DFT results

| compound | space group | case | theory | remark | result | observed |
|---|---|---|---|---|---|---|
| Al6PAs5 | P3m1 | - | PBEsol | - | computed band gap Eg 1.28 eV | - |
| Li6BSi2 | P-62m | - | PET-OMat-S (machine-learned potential) | - | second-order elastic constant C44 5.83 GPa; Poisson's ratio νH in the Hill approximation 0.287 | - |
| Cu2GaAlO4 | P-3m1 | -3% biaxial strain in the (0001) plane, other dimensions held | PBEsol | - | average nearest-neighbor distance 1.855 Å; shortest bond length from Cu to its first coordination sphere 1.832 Å; largest Cu–ligand distance in the first coordination shell 1.838 Å | - |
| Ga2AlP3 | P3m1 | +0.5% biaxial strain in the (11-20) plane | PBE | - | a 3.905 Å; cell parameter along the c axis 9.581 Å; mass density 3.417 g/cm^3; average nearest-neighbor distance 2.386 Å; shortest bond length from Ga to its first coordination sphere 2.387 Å; largest Ga–ligand distance in the first coordination shell 2.399 Å | - |
| AuNi2Sn | Fm-3m, cubic | - | PBE | - | DOS near EF (about ±0.2 eV) 0.553 states/eV per atom; ⟨vF⟩ 6.410 10⁵ m/s | - |
| NiSiC | F-43m, cubic | - | PBEsol | - | a 5.004 Å; mass density 5.238 g/cm^3; average nearest-neighbor distance 2.167 Å | - |
| BaTe3 | P-421m, tetragonal | +2.4% strain applied along the [100] axis | PBEsol | doubtful | shortest bond length from Te to its first coordination sphere 3.000 Å; largest Te–ligand distance in the first coordination shell 3.064 Å | - |
| NbNi9Zn2 | P4/mmm, tetragonal | - | PET-OMat-S (machine-learned potential) | - | second-order elastic constant C44 115.1 GPa; Poisson's ratio νH in the Hill approximation 0.309; polycrystalline longitudinal elastic wave velocity vl 5.679 km/s; aggregate shear-wave velocity VS 2.984 km/s; θD^el 437.7 K | - |
| Sr2HfSnO6 | I4/m | - | optB88-vdW | - | computed band gap Eg 3.70 eV | - |
| TaMo2W4Al | P4/mmm, tetragonal | - | SCAN | - | computed band gap Eg 0.00 eV | - |
| Cd2SSe | P3m1 | +1.5% biaxial strain in the (11-20) plane | PBEsol | - | effective mass of electrons 0.08 m₀ | - |
| TaNb2C3 | P-3m1 | - | MACE-MPA-0 (machine-learned potential) | - | second-order elastic constant C44 222.4 GPa; Poisson's ratio νH in the Hill approximation 0.269; polycrystalline longitudinal elastic wave velocity vl 7.837 km/s; aggregate shear-wave velocity VS 4.408 km/s; θD^el 649.6 K | - |
| MnNiSSe | Pmc21 | - | LDA | - | DOS near EF (about ±0.2 eV) 0.426 states/eV per atom; spin polarisation near the Fermi level 77.54 %; largest atomic spin magnetic moment 3.607 μ_B | - |
| CsCl-type LaAg | Pm-3m, cubic | - | PBE+D3 | without LO-TO splitting | highest phonon wavenumber at q = 0 (without LO–TO splitting) 93 cm-1 | - |
| Sn2Si3CGe4 | Imm2, orthorhombic | - | r2SCAN | - | largest C–ligand distance in the first coordination shell 2.306 Å | - |
| GeSi7C8 | P3m1 | - | PBE | - | effective mass of electrons 0.36 m₀ | - |
| ScAlO3 | R3m | +2% uniaxial strain along [11-20] | GW (G0W0@PBE) | - | computed min. direct gap 6.349 eV | - |
| PbZnS2 | Cm, monoclinic | biaxially strained by +0.75% in the (010) plane | PBEsol | - | a 12.97 Å; cell length b 3.733 Å; cell parameter along the c axis 4.033 Å; mass density 5.740 g/cm^3; average nearest-neighbor distance 2.407 Å; shortest bond length from Zn to its first coordination sphere 2.238 Å | - |
| HfZrNbN3 | P3m1, trigonal | +3% strain applied along the [0001] axis | PBE | - | DOS near EF (about ±0.2 eV) 0.348 states/eV per atom; uniaxial stress (tension positive) 9.094 GPa | - |
| Pt4SiGe3 | Pm | - | PBE | - | a 5.538 Å; cell length b 3.775 Å; cell parameter along the c axis 7.118 Å; mass density 11.60 g/cm^3; average nearest-neighbor distance 2.449 Å; angle between the a and c axes of the conventional cell 99.08 ° | - |
| Th2GaH4 | I4/mcm | - | r2SCAN+SOC | - | formation energy per atom -0.59 eV per atom | - |
| Se | P3121, trigonal | biaxially strained by -1.5% in the (0001) plane | AM05 | - | computed min. direct gap 0.307 eV | unstrained Se (P3221): smallest direct gap 1.95 eV (at an unstated temperature) |
| KNa6VO6 | R-3m, rhombohedral | - | PBE+U | - | formation energy per atom -1.69 eV per atom | - |
| In2Al3Sb2As3 | R3m | - | LAK | doubtful: it includes the strain energy of another functional's geometry | formation energy per atom -0.35 eV per atom | - |
| SiGe | I-4m2, tetragonal | - | HSE06@PBE | - | computed band gap Eg 1.02 eV | Si0.5Ge0.5 (alloy, amorphous): optical gap 1.43 eV (film, hydrogenated a-Si,Ge:H, about 50 at.% Ge, magnetron sputtered, Tauc plot) |
| SnW2MoS8 | P3m1, trigonal | - | r2SCAN+D3(BJ) | - | formation energy per atom -0.73 eV per atom | - |
| AlN | - | -1% strain applied along the [0001] axis | PBE | - | lowest q = 0 optical phonon frequency ν_opt (minus sign if imaginary) 239.8 cm-1 | - |
| Sn2TiTaO6 | Pmm2, orthorhombic | biaxially strained by +2% in the (001) plane | r2SCAN | doubtful | shortest bond length from Ta to its first coordination sphere 1.892 Å; largest Ta–ligand distance in the first coordination shell 2.104 Å | - |
| WSeTe | P-6m2, hexagonal | - | LDA | doubtful: it includes the strain energy of another functional's geometry | formation energy per atom -0.29 eV per atom | - |
| ScTaO4 | P-4m2, tetragonal | at p = 7.5 GPa | PBEsol | doubtful | effective mass of electrons 0.63 m₀ | - |
| SrPbTi2O6 | I4mm, tetragonal | - | PBEsol | - | volume per atom 12.1 Å3/atom | - |
| Cd2AsCl | R3m, rhombohedral | biaxially strained by +2.4% in the (0001) plane | WC | - | lowest q = 0 optical phonon frequency ν_opt (minus sign if imaginary) 23.11 cm-1 | - |